Benchmark for CaAg2 (Imma)

Volume: calculated: MACE-MPA-0 (machine-learned potential) 23.99 Å³/atom; r2SCAN meta-GGA 23.01 Å³/atom; DFT (PBEsol) 22.3 Å³/atom; optB86b-vdW 22.64 Å³/atom; BEEF-vdW 24.71 Å³/atom; CHGNet 0.3.0 (machine-learned potential) 23.7 Å³/atom; HISS 24.14 Å³/atom; r2SCAN+rVV10 22.58 Å³/atom; HSE06 hybrid DFT 23.92 Å³/atom; r2SCAN+D3(BJ)-ATM 22.65 Å³/atom; DFT-LDA 21.47 Å³/atom | measured: 23.05 Å³/atom (diffraction)
Formation energy: calculated: r2SCAN+rVV10 -0.257 eV/atom; DFT (PBEsol) -0.279 eV/atom; r2SCAN meta-GGA -0.28 eV/atom; MACE-MPA-0 (machine-learned potential) -0.307 eV/atom | measured: -72 kJ/mol, or -0.25 eV per atom (formation enthalpy, by solution calorimetry)